rVV10 run on alpha-Li2O finished: elastic constant C33 = 206 GPa, elastic constant C44 = 58.5 GPa, elastic constant C66 = 58.5 GPa [experiment: C44 59 GPa (300 K, inelastic neutron scattering)]
r²SCAN+D4 run on cubic NbN (No. 225) finished: elastic constant C33 = 719 GPa, elastic constant C44 = 75.7 GPa, elastic constant C66 = 75.7 GPa [experiment: C44 117 GPa (295 K, neutron scattering)]